| Compound | Symmetry | Theory | Volume per atom [A^3/atom] | measured |
|---|---|---|---|---|
| Sr<sub>2</sub>InTaO<sub>6</sub> | Fm-3m | r2SCAN meta-GGA | 13.7 | volume = 13.84 Å³/atom (diffraction) |
| Pb<sub>2</sub>CaMoO<sub>6</sub> | Fm-3m | PBE+U | 14.6 | - |
| TaSSe | P-6m2 | optB88-vdW | 21.3 | - |
| ordered CdS0.25Se0.25Te0.5 | Pm, no. 6 | Stillinger-Weber (force field) | 29.9 | - |